- SrIrIn2 [Cmcm]: G₀W₀@r²SCAN hot-electron lifetime at 2 eV (G0W0) 7.3 fs, G0W0 electron inelastic mean free path at 2 eV 3.9 nm, G0W0 electron inelastic mean free path at 5 eV 1.0 nm, G0W0 hole lifetime at 2 eV 5.0 fs, inelastic mean free path (IMFP) of 2 eV holes from G₀W₀ 0.8 nm
- BaZnGeSe4 [No. 40]: r²SCAN, of the electrons alone, at long wavelengths optical anisotropy Δn 0.251, refr. index 2.346
- HgGa4As4Se [Cm]: DFT (r2SCAN) compression modulus 66 GPa
- 9R-barium germanate: DFT (r2SCAN) compression modulus 128 GPa
- Sc4Ga2O [No. 139]: DFT (r2SCAN) phonon mean free path at 50% cumulative lattice thermal conductivity at 300 K (BTE, r2SCAN) 21.2 nm, four-phonon (4ph) share of scattering among the phonons responsible for heat transport at 300 K from the Peierls–Boltzmann equation in r2SCAN 14.1 %
- Nb3AlB8 [No. 191]: r²SCAN, quasi-harmonic to first order r2SCAN-calculated average linear thermal expansivity at T = 300 K 6.8 ×10⁻⁶ K⁻¹, r²SCAN mean coefficient of linear thermal expansion (CLTE) between 300 and 1000 K 8.69 ×10⁻⁶ K⁻¹, average Grüneisen parameter at 300 K (r2SCAN) 1.70, r2SCAN thermal pressure coefficient at 300 K 4.98 MPa/K
- beta-gallium oxyhydroxide: DFT (r2SCAN) lattice contribution to the thermal conductivity along a at 300 K (Boltzmann transport, r2SCAN functional) 17.12 W/m·K, lattice thermal conductivity along the b axis at 300 K (BTE, r2SCAN) 9.84 W/m·K, lattice thermal conductivity κL in the c direction at 300 K from the phonon BTE with the r2SCAN functional 10.44 W/m·K, phonon mean free path at 50% cumulative lattice thermal conductivity at 300 K (BTE, r2SCAN) 31.9 nm, r2SCAN-BTE orientationally averaged lattice thermal conductivity at 300 K in the isotopically pure limit 12.58 W/m·K, four-phonon (4ph) share of scattering among the phonons responsible for heat transport at 300 K from the Peierls–Boltzmann equation in r2SCAN 4.5 %
- CaY2O4 [Pnma]: hybrid DFT (HSE06) atomic volume 13.8 A^3/atom
- neodymium gallium borate [No. 155]: DFT (r2SCAN) maximum directional lattice thermal conductivity at 300 K from the Boltzmann transport equation with r2SCAN 5.51 W/m·K
- CsRbSnS3 [No. 12]: ensemble Monte Carlo (on r²SCAN's valleys corrected by HSE06) v_drift (electrons, F = 100 kV/cm) 0.35 10⁷ cm/s
- TlMgAsO4·6H2O [Pmn21]: r²SCAN+rVV10 calculated Eg^dir 4.99 eV
- selenium hexafluoride [No. 148]: hybrid DFT (HSE06) calculated Eg^dir 7.19 eV
- Zr5Ni4Al(111) surface [No. 83], ISPIN = 1: DFT (r2SCAN) surface energy per unit area 2.03 J/m²
- ordered Cd0.8Zn0.2Se [No. 160], start: r²SCAN: G₀W₀@r²SCAN lowest direct QP gap from one-shot GW starting from r2SCAN 1.85 eV, energy of the minimum direct gap above Eg in r²SCAN-based G₀W₀ 0.00 eV
- RbAuPb2 [No. 63]: DFT (r2SCAN) atomic volume 32.5 A^3/atom
- ScTaN2 [No. 194]: r²SCAN, Reuss's bound at 300 K r2SCAN-calculated K_Reuss at 300 K 282.8 GPa
- Tb2CoOs3 [R-3m]: DFT (r2SCAN) D_calc 15.12 g/cm3, energy relative to competing phases 11 meV/atom, DOS(EF) 0.69 per eV per atom
- Ag2MgGeO4 [No. 7], temperature: 300: DFT (r2SCAN) maximum directional lattice thermal conductivity at 300 K from the Boltzmann transport equation with r2SCAN 0.88 W/m·K, r2SCAN-BTE orientationally averaged lattice thermal conductivity at 300 K in the isotopically pure limit 0.78 W/m·K, four-phonon (4ph) share of scattering among the phonons responsible for heat transport at 300 K from the Peierls–Boltzmann equation in r2SCAN 30.0 %, phonon mean free path at 50% cumulative lattice thermal conductivity at 300 K (BTE, r2SCAN) 1.3 nm, lattice contribution to the thermal conductivity along a at 300 K (Boltzmann transport, r2SCAN functional) 0.86 W/m·K, lattice thermal conductivity along the b axis at 300 K (BTE, r2SCAN) 0.65 W/m·K
- ScPdSi(100) surface [No. 62]: DFT (r2SCAN) E_vac − EF 2.74 eV
- PtSnSe [No. 198]: DFT (r2SCAN) lattice contribution to the thermal conductivity along a at 300 K (Boltzmann transport, r2SCAN functional) 10.08 W/m·K, lattice thermal conductivity along the b axis at 300 K (BTE, r2SCAN) 10.08 W/m·K, lattice thermal conductivity κL in the c direction at 300 K from the phonon BTE with the r2SCAN functional 10.08 W/m·K, phonon mean free path at 50% cumulative lattice thermal conductivity at 300 K (BTE, r2SCAN) 129.1 nm, r2SCAN-BTE orientationally averaged lattice thermal conductivity at 300 K in the isotopically pure limit 10.27 W/m·K, four-phonon (4ph) share of scattering among the phonons responsible for heat transport at 300 K from the Peierls–Boltzmann equation in r2SCAN 2.8 %
- ordered Ge0.5Si0.5S2 [No. 82]: phonons at Γ and the response to a field (r²SCAN+rVV10) DC dielectric constant specified in the AMSET settings 7.8, effective polar optical phonon energy 41 meV
- SrLa5Bi6 [C2/m]: Meep, on r²SCAN+rVV10 wire-grid polarizer extinction ratio at 193 nm 15.5 dB, transmission of the wire grid at 193 nm 30 %
- Sc3Pt4In [Pmma]: DFT (r2SCAN) compression modulus 151 GPa
- NaZn2GaTe4 [No. 121]: perturbation theory (r²SCAN) electronic dielectric constant supplied to AMSET 7.2
- MgFeVMo3O14 [No. 1], temperature: 300, grain: 50: Boltzmann equation in r²SCAN+U mean relative phonon linewidth at 300 K (BTE, r2SCAN+U) 7.85 %, relative contribution of phonon coherences to the lattice thermal conductivity at 300 K (BTE, r2SCAN+U) 56.06 %
- Cd3BeTe4 [No. 121]: r²SCAN0 formation energy -0.63 eV per atom
- Li2CaSiS4 [No. 121]: DFT (r2SCAN) (remark: without LO-TO splitting) highest Γ-point phonon frequency 525 1/cm
- L21 Ni2HfAl: DFT (r2SCAN) spin polarization P of the electric current (P < 0 for minority spin) 0.00 %, lowest intraband plasma frequency over all polarization directions 4.79 eV, largest principal plasma frequency 4.79 eV, resistivity–MFP product 9.4 10⁻¹⁶ Ω m², (ρλ)_min (best transport axis) 9.4 10⁻¹⁶ Ω m², ρ × λ (worst-case axis) 9.4 10⁻¹⁶ Ω m²
- SrMo2O2(P2O7)2 [No. 14]: DFT (r2SCAN) largest atomic magnetic moment 0.41 μ_B, saturation magnetic polarisation Js 0.00 T, energetic preference for ferromagnetism over the lowest-lying alternative ordering -8 meV per magnetic atom
- K6MgTe4 [No. 186]: at 0 K, r²SCAN+rVV10 largest clamped electro-optic coefficient 3.63 pm/V, largest n³r at constant strain 26.6 pm/V, best-direction ratio of clamped n³r to the dielectric constant along the field 3.73 pm/V
- Tl2Cu2HfS4 [No. 12]: AMSET without the carriers' screening of phonons (r²SCAN's bands fitted to HSE06's, with spin-orbit coupling) AMSET-calculated hole mobility μh at 900 K 2 cm2/V·s, maximum p-type power factor at 900 K from AMSET 7.0 μW/(cm K²), thermoelectric power from AMSET for 10¹⁹ holes/cm³ at 900 K 505 uV/K, p-type zT_max at 900 K for an assumed κ_lat 0.42, hole mobility μh at 900 K along the second-highest-mobility axis (AMSET) 2 cm2/V·s, polar optical phonon scattering rate of holes in the pure crystal at 900 K 610.2 per ps
- tetragonal thallium indium ditelluride: Boltzmann equation in r²SCAN+rVV10 wave-like tunneling fraction of the lattice thermal conductivity at 300 K from the Boltzmann transport equation with r2SCAN 11.00 %, highest-to-lowest directional ratio of lattice thermal conductivity κl at 300 K obtained by solving the BTE with r2SCAN force constants 3.22, smallest principal value of the lattice thermal conductivity tensor at 300 K from the Boltzmann transport equation with r²SCAN 0.31 W/m·K, ⟨Γ/ω⟩ (phonon BTE, r2SCAN, 300 K) 5.90 %, BTE-calculated mean phonon thermal conductivity κph at 300 K using the r²SCAN functional 0.54 W/m·K; vs experiment: thermal conductivity 0.5 W/(m K) (295 K)